First-principles data

r²SCAN predicts that Ge1 Sr1 Zn1 (space group P6_3/mmc, hexagonal) has an abs. cross section per particle volume (small sphere in water, 400–700 nm) of 16 μm²/μm³ and an abs. cross section per particle volume (small sphere in water, 700–1350 nm) of 2.4 μm²/μm³.

r2SCAN+U gives Ba1 Mn1 O8 V2 (space group P-3, trigonal) a cell volume per atom of 14.0 Å³/atom.

r2SCAN+rVV10 predicts that As1 Sb3 Te6 (space group P2_1/m, monoclinic) has an As 4p electron count per atom (filled states) of 3.1, an occupied As 4p band centre relative to the VBM of -4.00 eV, a Te 5s electron count per atom (filled states) of 1.9, an occupied Te 5s band centre relative to the VBM of -11.12 eV, a Te 5p electron count per atom (filled states) of 4.2 and an occupied Te 5p band centre relative to the VBM of -2.66 eV.

r2SCAN+rVV10 shifted to the HSE06 gap predicts that CH5NTeZn (space group Pbca, orthorhombic) has a refractive index at 589 nm for light polarized along a of 2.28, a RI at 589 nm (along b) of 2.09 and a nc(589 nm) of 2.24.

r²SCAN gives C1 Rh3 Sm1 (space group Pm-3m, cubic) an unscreened Drude plasma frequency ħω_p of 2.46 eV, a lowest plasmon excitation energy of 7.49 eV, a solar absorptance of an opaque sample of 49 %, a daylight transmittance of a 10 nm film of 16 % and an absorptive part ε2 of the interband dielectric function averaged from 800 to 2500 nm of 22.

r²SCAN gives In2 N1 Ti6 (space group I4/mmm, tetragonal) a ħω_p of 2.14 eV, an rms Fermi velocity ⟨v_F²⟩^(1/2) of 2.31 ×10⁵ m/s, a bulk resistivity × electron mean free path of 27.1 ×10⁻¹⁶ Ω m², a lowest Drude plasma frequency of 2.11 eV, a maximum plasma energy ħω_p of 2.15 eV and a product of resistivity and electron mean free path along the most favourable axis of 25.9 ×10⁻¹⁶ Ω m².

r2SCAN shifted to the HSE06 gap gives B4 Bi2 Cu5 O14 (space group P-1, triclinic) a lowest photon energy with direct absorption coefficient α_dir ≥ 1 μm⁻¹ of 3.69 eV, a theoretical optical absorption onset relative to Eg of 0.04 eV, a lowest photon energy with direct absorption coefficient α_dir ≥ 10 μm⁻¹ of 3.83 eV, an α_dir(589 nm) of 0.00 per μm and an ideal solar cell efficiency for a 0.5 μm thick absorber with direct absorption only of 0.6 %.

r²SCAN gives Ge2 Mo1 Pt2 Si1 (space group Pmc2_1, orthorhombic) a Ge 4p electron count per atom (filled states) of 2.7, a barycentre of the filled part of the Ge 4p band referenced to the Fermi energy of -4.46 eV, a Si 3p electron count per atom (filled states) of 2.6 and a barycentre of the filled part of the Si 3p band referenced to the Fermi energy of -4.42 eV.

r²SCAN predicts that NbNiAuAl (space group P4mm) has an absorptive part ε2 of the interband dielectric function averaged from 800 to 2500 nm of 23.

HSE predicts that O3 Ti1 V1 (space group P1, triclinic) has a theoretical direct band gap of 1.18 eV.

r²SCAN predicts that Ba2 Ga3 Pd1 Sn4 (space group P-4m2, tetragonal) has an average Bader volume of Ba of 27.9 Å³, an average Bader volume of Pd of 24.9 Å³, an average Bader volume of Ga of 22.5 Å³ and an average Bader volume of Sn of 28.9 Å³.

r2SCAN+U predicts that Ca2 Mn1 O4 (space group I4/mmm, tetragonal) has a magnitude of the Mn quadrupole coupling constant of 14.0 MHz and a highest ν_NQR(Mn) of 4.19 MHz.

r²SCAN predicts that Ba8 Ga1 Zn2 (space group C2/m, monoclinic) has an elastic tensor component C44 of 7.1 GPa, an elastic tensor component C55 of 3.1 GPa, an elastic tensor component C66 of 10.0 GPa, an elastic tensor component C15 of -4.0 GPa, an elastic tensor component C25 of -0.2 GPa and an elastic tensor component C35 of -2.2 GPa.

r²SCAN gives Al20 Cr2 Gd1 (space group Fd-3m, cubic) a distance between the nearest chromium and aluminum atoms of 2.54 angstrom, an Al–Al nearest-neighbor distance of 2.69 angstrom and a distance between the nearest gadolinium and aluminum atoms of 3.11 angstrom.

r²SCAN predicts that ScTiFe2 (space group P4/mmm) has an average Sc Bader charge of 1.39 e, an average Ti Bader charge of 1.15 e and an average Fe Bader charge of -1.27 e.

r²SCAN predicts that Fe1 Ni3 (space group Pmmn, orthorhombic) has a μ_Fe of 3.11 Bohr magnetons. In the lab, Fe1 Ni3 (Pm-3m) shows an ordered moment of 2.97 μB (for Fe, neutron diffraction).

r²SCAN predicts that D019 Fe3Ga (space group P6_3/mmc, hexagonal) has a μ_Fe of 2.61 Bohr magnetons and a μ_Ga of -0.15 Bohr magnetons. In the lab, Fe3Ga (Fm-3m) shows an ordered moment of 2.5 μB (for Fe).

r²SCAN predicts that Ag1 In1 La2 Rh1 (space group P2_1/m, monoclinic) has a R(450 nm) of 50 %, a R(550 nm) of 51 %, a R(633 nm) of 50 % and a R(650 nm) of 51 %.

r2SCAN+U+rVV10 predicts that Cl3 Co1 Cu1 (space group C2/m, monoclinic) has a valence-band density-of-states effective mass of 6.8 mₑ, an effective density of states for holes at T = 300 K of 4.4e+20 cm^-3 and an energy separation to the next valence band of the same spin of 0.00 eV.

r²SCAN gives B2 Ba1 O6 Zn2 (space group P-1, triclinic) a Pugh ratio (K/G) of 3.12, a longitudinal speed of sound of 5.11 km s⁻¹, a shear wave velocity of 2.42 km s⁻¹, an average sound velocity of 2.72 km s⁻¹, a ΘD of 341 K and an amorphous limit of the lattice thermal conductivity of 0.98 W m-1 K-1.

r2SCAN+U+rVV10 gives I6 Mn1 Sn2 (space group P-31m, trigonal) an energy separation to the next valence band of the same spin of 0.06 eV.

r²SCAN predicts that Hf6RuIn2 (space group P-62m) has an Im ε_inter at ħω = 0.5 eV of 58, an Im ε_inter at ħω = 0.75 eV of 41, an Im ε_inter at ħω = 1 eV of 29, an Im ε_inter at ħω = 1.25 eV of 24, an Im ε_inter at ħω = 1.5 eV of 19 and an Im ε_inter at ħω = 2 eV of 16.

r2SCAN+rVV10 predicts that PuBrCl (space group P3m1) has a wavelength of the reflectance dip of 410 nm and a dip reflectance of 8 %.

r²SCAN predicts that In1 La2 Pt3 Zn4 (space group P-4m2, tetragonal) has a wavelength of the reflectance dip of 440 nm and a dip reflectance of 43 %.